InB3N4 (space group P-43m) | RPBE | computed Eg (direct): 3.477 eV
CdZnSn2O6 (space group R3), shear strain of +2.4% between the [0001] and [11-20] directions | DFT (PBE) | electron effective mass: 0.16 m₀
AuAg3 (space group Cmmm) | DFT-LDA | unit-cell parameter a: 5.684 Å | b-axis length: 8.025 Å | c-axis length: 2.843 Å | calculated density: 13.33 g/cc | avg. NN distance rNN: 2.840 Å
ZrGe2SiO8 (space group C2), +3% biaxial strain parallel to (001) | DFT (PBEsol) | longest Ge bond length in the first coordination shell: 1.750 Å | out-of-plane strain ε⊥ for the (001) orientation: 0.405 %
Ti4FeIr2Ni (space group R-3m) | DFT (PBEsol) | computed energy gap: 0.00 eV
NaBaNbBiO6 (space group F-43m) | r2SCAN meta-GGA | density of states N(E) averaged over approximately EF ± 0.2 eV: 0.171 states/eV per atom
Cd2SeS (space group F-43m) | DFT (PBE) | atomic volume: 27.9 Å³ per atom
distrontium rhodate (space group I4/mmm) | DFT-LDA | magnetic moment: 0.00 Bohr magnetons per atom
Pb2TeS (space group P4/mmm) | PET-OMAD-S (machine-learned potential) | atomic volume: 30.0 Å³ per atom
ilmenite-type magnesium metasilicate, +3% biaxial strain parallel to (0001) | r2SCAN meta-GGA (remark: without LO-TO splitting) | highest Γ-point phonon frequency: 764 cm^-1; vs experiment: unstrained MgSiO3 (R-3): highest zone-centre phonon = 802 cm⁻¹ (powder, 293 K, Raman spectroscopy)
bismuth(III) sulfide, nanosheet | DFT (PBEsol) | electron affinity: 5.36 eV
RbLi4La (space group P6/mmm) | r²SCAN+rVV10 | computed energy gap: 0.00 eV
RhCuAl2 (space group P4mm), +2% biaxial strain parallel to (001), zero out-of-plane strain | BLYP | density of states N(E) averaged over approximately EF ± 0.2 eV: 0.468 states/eV per atom | mean Fermi velocity ⟨vF⟩: 5.065 10⁵ m/s | elastic strain energy: 8.123 meV per atom | average in-plane stress (tensile positive): 4.235 GPa
BeCdHgSe3 (space group P3m1) | PET-OMat-S (machine-learned potential) | atomic volume: 25.7 Å³ per atom
NiClI, nanosheet, both in-plane lattice constants changed by -0.5% | LDA+U (remark: doubtful) | electron affinity: 5.49 eV
Pt2Bi3P (space group P21) | DFT (PBE) (remark: doubtful: it includes the strain energy of another functional's geometry) | formation enthalpy: -0.21 eV atom⁻¹
TaNbV2N4 (space group Pm), ε_[100] = -1.5%, uniaxial | DFT (PBE) | atomic volume: 9.8 Å³ per atom
titanium dioxide-B, ε_[010] = -1.5%, uniaxial | DFT (PBEsol) | atomic volume: 11.8 Å³ per atom; vs experiment: unstrained TiO2 (P42/mnm): volume = 10.41 Å³/atom (diffraction)
Mn3Fe3Ga2 (space group Amm2), +3% biaxial strain in the (010) plane | DFT-LDA | density of states N(E) averaged over approximately EF ± 0.2 eV: 1.112 states/eV per atom | spin polarisation near the Fermi level: 29.25 % | largest single-site spin moment (m_max): 1.710 μ_B
HfZr2MoSi4 (space group Pmmm), at a pressure of 10 GPa | DFT (PBEsol) | unit-cell parameter a: 3.689 Å | b-axis length: 4.463 Å | c-axis length: 7.514 Å | calculated density: 7.640 g/cc | avg. NN distance rNN: 2.618 Å | avg. NN distance at the Zr site (12 neighbors): 2.815 Å
ZnSnPAs (space group I212121), -3% biaxial strain parallel to (001), zero out-of-plane strain | MACE-MPA-0 (machine-learned potential) | elastic strain energy: 21.70 meV per atom | average in-plane stress (tensile positive): -5.002 GPa
cubic Ba2BiTaO6 (space group Fm-3m), -0.75% uniaxial strain along [001] | DFT (PBEsol) | computed Eg (direct): 2.618 eV; vs experiment: Ba2BiTaO6 (R-3): band gap = 3.2 eV (film, 40 nm, optical absorption)
lautite (CuAsS), +2% biaxial strain parallel to (001), zero out-of-plane strain | revTPSS | density of states N(E) averaged over approximately EF ± 0.4 eV: 0.103 states/eV per atom
WMo3S8 (space group P-6m2), -1% biaxial strain in the (0001) plane | LAK | computed energy gap: 0.97 eV